First-principles data

Formula  Space group  System  experiment  Method  Remark  Result
orthorhombic ordered Ga<sub>1.5</sub>Al<sub>0.5</sub>NAs  Pmm2, No. 25  -  -  DFT-PBEsol  -  V/N 16.2 Å3/atom
tetragonal Ca<sub>6</sub>La<sub>3</sub>SrBa<sub>2</sub>  I4mm, No. 107  -  -  vdW-DF3-opt1  -  V/N 41.8 Å3/atom
orthorhombic ordered Sn<sub>1.5</sub>Si<sub>1.5</sub>Pb  Amm2, No. 38  at 3 gigapascals  -  hybrid DFT (HSE06)  without LO-TO splitting  highest-frequency Γ mode without LO–TO splitting 428 cm⁻¹
TiZnRhGa  I-4m2  -  -  PET-OMAD-S (machine-learned potential)  -  ΔH<sub>f</sub> -0.54 eV/atom
tetragonal CuSrGe<sub>3</sub>  I4mm, No. 107  -  -  r²SCAN+rVV10  -  density of states within about 0.2 eV of the Fermi energy 0.205 states/eV per atom
L10 AuCu  P4/mmm  -0.8% uniaxial strain along [001]  unstrained AuCu (P4/mmm): volume 14.39 Å³/atom (diffraction)  PET-OMat-S (machine-learned potential)  -  V/N 14.9 Å3/atom
tetragonal AlZnPdRh  P4mm, No. 99  -  -  hybrid DFT (HSE06)  -  ΔH<sub>f</sub> -0.99 eV/atom
orthorhombic HgPd<sub>5</sub>  Cmmm, No. 65  -  -  DFT-PBEsol  -  Debye temperature from elastic constants 265.2 K
cubic HgCs<sub>2</sub>Te  Fm-3m, No. 225  -  -  DFT (r2SCAN)  -  lowest zone-centre optic mode frequency (negative when imaginary) 31.10 cm⁻¹
tetragonal Au<sub>2</sub>LaGeSi  I4mm, No. 107  -  -  SevenNet-l3i5 (machine-learned potential)  -  V/N 20.7 Å3/atom
trigonal V<sub>2</sub>SnSrO<sub>8</sub>  P-3m1, No. 164  -  -  PET-OMat-S (machine-learned potential)  -  V/N 16.1 Å3/atom
TaVB4  P6/mmm  1 + 1 superlattice  -  WC  -  density of states within about 0.4 eV of the Fermi energy 0.398 states/eV per atom
orthorhombic ordered Mg<sub>1.5</sub>Zn<sub>0.5</sub>Cu  Cmmm, No. 65  -  -  r²SCAN+SOC  doubtful: it includes the strain energy of another functional's geometry  ΔH<sub>f</sub> -0.07 eV/atom
tetragonal BiMgBaH  P4/nmm, No. 129  -  -  DFT (LDA)  doubtful: it includes the strain energy of another functional's geometry  ΔH<sub>f</sub> -0.71 eV/atom
rhombohedral Ta<sub>2</sub>MgC  R-3m, No. 166  -  -  PET-OMAD-S (machine-learned potential)  -  bulk modulus B<sub>0</sub> 134 GPa
trigonal RhNaSe<sub>2</sub>  P-3m1, No. 164  -  -  DFT-PBEsol  doubtful  static relative permittivity 17.2
Ru4Zn2AlGe  P4/mmm  -  -  DFT-PBEsol  -  ΔH<sub>f</sub> -0.20 eV/atom
Cu2ZnTiS4  I-42m  -  -  hybrid DFT (HSE06)  -  lowest zone-centre optic mode frequency (negative when imaginary) 73.05 cm⁻¹
rhombohedral Al<sub>2</sub>CaB<sub>2</sub>O<sub>7</sub>  R32, No. 155  at 2 gigapascals  -  DFT-PBEsol  -  V/N 12.9 Å3/atom
tetragonal ordered Mg<sub>0.5</sub>Cd<sub>0.5</sub>Pt  I4/mmm, No. 139  -  -  hybrid DFT (HSE06)  -  single-crystal elastic constant C13 124.6 GPa; single-crystal elastic constant C33 191.0 GPa; single-crystal elastic constant C44 80.81 GPa; ν<sub>H</sub> 0.316; polycrystalline longitudinal sound velocity 4.101 km s⁻¹; transverse elastic wave velocity in the polycrystal 2.128 km s⁻¹
LaNi2In2B  P4/mmm  -  -  DFT (LDA)  doubtful: it includes the strain energy of another functional's geometry  ΔH<sub>f</sub> -0.30 eV/atom
rhombohedral SnZn<sub>3</sub>CdO<sub>6</sub>  R3m, No. 160  -  -  DFT (LDA)  doubtful: it includes the strain energy of another functional's geometry  ΔH<sub>f</sub> -1.62 eV/atom
trigonal Al<sub>2</sub>Cd<sub>2</sub>Se<sub>3</sub>Te<sub>2</sub>  P-3m1, No. 164  -  -  HSE06+D3  -  V/N 27.3 Å3/atom
rhombohedral In<sub>3</sub>Te<sub>4</sub>  R-3m, No. 166  -0.75% uniaxial deformation along [1-100]  -  DFT (LDA)  -  density of states within about 0.2 eV of the Fermi energy 0.240 states/eV per atom; strain energy 0.298 meV per atom; axial stress under uniaxial loading (tensile positive) -0.449 GPa